crystal & space group & case & theory & remark & result & measured \\
\hline
potassium tetrachloroaurate(III) & No. 14 & - & HSE06@PBE & - & computed E$_{g}$^dir 2.751 eV & - \\
PdNiAu6 & I4/mmm & +1% biaxial strain in the (001) plane & PET-OMat-S (machine-learned potential) & - & average volume per atom 16.7 Å³ per atom & - \\
KCd$_{2}$Hg$_{2}$Sb$_{3}$ & No. 166 & - & PET-MAD-S 1.6 (machine-learned potential) & - & G$_{Hill}$ 14.10 GPa; Hill-averaged Young's modulus 35.81 GPa; C$_{11}$ 66.99 GPa; C$_{12}$ 29.13 GPa; C$_{13}$ 10.17 GPa; C$_{33}$ 28.96 GPa & - \\
ZnFeCr$_{3}$AlSe$_{8}$ & No. 160 & - & MACE-MPA-0 (machine-learned potential) & not the ground state & bulk elastic modulus 67 GPa & - \\
AgMnTe$_{2}$ & No. 160 & - & OFR2 & not the ground state & DOS within ~0.2 eV of E$_{F}$ 0.378 states/eV per atom; average v$_{F}$ 4.497 10⁵ m/s; spin polarization ratio near the Fermi energy 93.47 %; maximum spin magnetic moment on a single atom 3.868 μ_B & - \\
ordered Zr$_{0.5}$Ti$_{2.5}$S$_{4}$ & No. 65 & - & MACE-MPA-0 (machine-learned potential) & - & G$_{Hill}$ 44.05 GPa; Hill-averaged Young's modulus 108.6 GPa; Voigt-Reuss-Hill Poisson ratio ν$_{VRH}$ 0.233; longitudinal sound velocity v$_{l}$ (polycrystalline) 5.532 km s⁻¹; polycrystalline shear wave velocity 3.266 km s⁻¹; Debye temperature (elastic) 420.1 K & - \\
ZrTiSe2Te2 & P-3m1 & - & optB88-vdW & doubtful: it includes the strain energy of another functional's geometry & E$_{f}$ -1.10 eV per atom & - \\
MgZnMo$_{2}$N$_{4}$ & No. 164 & - & AM05 & - & average volume per atom 9.8 Å³ per atom & - \\
Ti3NiS6 & R-3 & +0.8% biaxial strain in the (0001) plane & PBEsol+DMFT & - & maximum long-time d-shell magnetic moment in the paramagnetic phase 0.322 μ_B; maximum short-time (τ = 0) d-shell moment 1.502 μ_B; quasi-particle mass in units of the bare band mass 1.468 & - \\
Mo$_{2}$As$_{3}$ & No. 12 & biaxially strained by -1.6% in the (001) plane & PBEsol & - & average volume per atom 16.5 Å³ per atom & - \\
AgRu & No. 166 & - & vdW-DF2 & - & E$_{f}$ 0.52 eV per atom & - \\
TaAg$_{5}$ & No. 12 & - & r²SCAN & - & mass density 11.59 g/cm3; average nearest-neighbor distance ⟨d$_{NN}$⟩ 2.802 Å; a-axis length 9.666 Å; length of lattice vector b 2.802 Å; lattice parameter c 8.483 Å; angle β between the conventional lattice vectors a and c 116.1 ° & - \\
hcp rhodium metal & No. 194 & - & MEAM (force field) & - & average volume per atom 13.7 Å³ per atom & Rh (Fm-3m): volume = 13.75 Å³/atom (diffraction) \\
LuZn2 & P6/mmm & - & r²SCAN & - & mass density 9.100 g/cm3; average nearest-neighbor distance ⟨d$_{NN}$⟩ 2.696 Å; a-axis length 4.376 Å; lattice parameter c 3.364 Å; mean Zn-site bond distance (CN = 3) 2.526 Å & - \\
MoRuCo & No. 194 & uniaxial strain ∥ [1$\bar{1}$00]: +2.25% & MACE-MPA-0 (machine-learned potential) & - & average volume per atom 13.4 Å³ per atom & - \\
Ba2 O10 P2 U1 & C2/m, No. 12 & - & r²SCAN & - & average volume per atom 15.7 Å³ per atom & volume = 15.35 Å³/atom (293 K, diffraction) \\